Calculated properties

Formula & Symmetry & observed & Theory & Result \\
\hline
WMo4S5Se5 & Cm & - & SevenNet-0+D3(BJ) (machine-learned potential) & softest optical mode frequency at q = 0 (negative if unstable) 44.96 1/cm \\
TeO2 & Fdd2 & TeO2 (P41212): volume 14.66 Å³/atom (diffraction) & SevenNet-l3i5 (machine-learned potential) & volume per atom 16.6 Å³ per atom \\